DFT results

compound  symmetry  system  theory  remark  result  experiment
SrY2Sn9  P4/mmm  indium atom occupying a tin lattice site (site 1 of 4), 1 in every 18 substituted  r²SCAN-L  -  D(E) averaged from about 0.4 eV below to about 0.4 eV above EF 0.463 states/eV per atom  -
BaZnSe2  Pnma  (001) surface, 15.2 Å film  DFT (PBEsol)  -  IP 5.0 eV  -
SrZrSb2O8  Cmmm  -  DFT (PBEsol)  doubtful: two programs disagree under PBEsol  ΔEf -2.2 eV atom⁻¹  -
CsKAgSb  Ama2  (110)-oriented surface, 7.7 Å thin film  PET-OMat-S (machine-learned potential)  -  surface energy 0.3 J m-2  -
Sc3RuCoAlGa3  P-6  -  optPBE-vdW  -  volume 17 Å³/atom  -
YMnC2  P6_3/mmc  germanium atom occupying a carbon lattice site, 1 in every 16 substituted  PBEsol+DMFT  -  largest long-lived d-shell local moment in the paramagnetic state 2.477 μB; highest instantaneous on-site magnetic moment of the d electrons 2.925 μB  -
SiGeS4  P2_1  -  PET-MAD-S 1.6+D3(BJ) (machine-learned potential)  -  polycrystalline shear modulus in the Voigt-Reuss-Hill approximation 10.49 GPa; VRH-averaged elastic modulus E 26.21 GPa; largest normal-mode wavenumber at the simulation cell's Brillouin-zone center 561.8 cm⁻¹; mixing enthalpy with respect to P21/c SiS2 and P21/c GeS2 0.210 meV per atom; Hill-averaged Poisson ratio 0.249  -
Ta2MoGa2  P4/mbm  -  PET-OMAD-S (machine-learned potential)  -  bulk modulus K 196 GPa  -
Ca2NH (dicalcium nitride hydride)  R-3m  -  DFT (PBEsol)  -  volume 16 Å³/atom  Ca2NH (Fd-3m): volume = 16.28 Å³/atom (293 K, diffraction)
Au2FeCoF12  P-1  -  r²SCAN+rVV10  -  ΔEf -1.7 eV atom⁻¹  -
GaAl6As6Sb  R3m  neutral antimony-on-arsenic antisite defect (site 1 of 6), 42-atom cell, μi = μi(pure element)  DFT (PBEsol)  -  energy of formation 0.5 eV  -
Al6As5Sb  Pmm2  neutral antimony self-interstitial, 48 atoms/cell  DFT (PBEsol)  doubtful  theoretical width of the largest electronic gap close to EF 0.288 eV  -
Au3InGaSb  P2_1/m  -  r2SCAN meta-GGA  -  D(E) averaged from about 0.4 eV below to about 0.4 eV above EF 0.368 states/eV per atom  -
Nb4ZnSi  P4/mcc  neutral zinc-on-silicon antisite defect, 24-atom cell, μi = μi(pure element)  SOGGA  doubtful: it includes the strain energy of another functional's geometry  energy of formation 2.1 eV  -
Ta3MoAs4P4  Cm  neutral tantalum vacancy (next to 5 As, 3 P and 3 Ta), 36 atoms/cell  r2SCAN meta-GGA  -  mean outward NN displacement Δr around the defect -0.003 Å; maximum atomic displacement in the host lattice 0.086 Å  -
Rb2MgZnF6  P4/mmm  neutral Mg interstitial, 30-atom cell, from the pure elements  DFT (PBEsol)  -  energy of formation 1.4 eV  -
Ti4Ir7Si6  Im-3m  niobium atom occupying a titanium lattice site, 1 in every 8 substituted  HSE06 hybrid DFT  -  D(E) averaged from about 0.4 eV below to about 0.4 eV above EF 0.491 states/eV per atom  -
YAgAl  P31m  lead atom occupying a silver lattice site (next to 6 Al and 3 Y), 1 in every 9 substituted  PET-OMat-S (machine-learned potential)  -  energy of substitution 1.0 eV  -
FePt3  P4/mmm  -  r2SCAN meta-GGA  -  D(E) averaged from about 0.4 eV below to about 0.4 eV above EF 0.710 states/eV per atom; maximum local spin moment 3.626 μB  FePt3 (Cu3Au type, Pm-3m): ordered moment = 3.3 μB (for Fe, 0 K, saturation moment)
FePd2Ni5  I4/mmm  (100)-oriented surface, 3.6 Å thin film  HSE06 hybrid DFT  -  D(E) averaged from about 0.2 eV below to about 0.2 eV above EF 0.263 states/eV per atom; electron spin polarization in an energy window around EF -25.55 %; maximum local spin moment 3.308 μB  -
Ru2Pt3  R-3m  -  r2SCAN meta-GGA  -  volume 15 Å³/atom  -
BaO (baria)  P6_3/mmc  -  vdW-DF2  doubtful: it includes the strain energy of another functional's geometry  ΔEf -2.9 eV atom⁻¹  BaO (NaCl type, Fm-3m): formation enthalpy = -553.5 kJ/mol (298 K)
Al3GaSe3S2  Cm  -  r2SCAN meta-GGA  -  ΔEf -0.8 eV atom⁻¹  -
CaPdAu  C2/m  neutral gold-on-calcium antisite defect, 36 atoms/cell  DFT (PBEsol)  -  D(E) averaged from about 0.4 eV below to about 0.4 eV above EF 0.360 states/eV per atom  -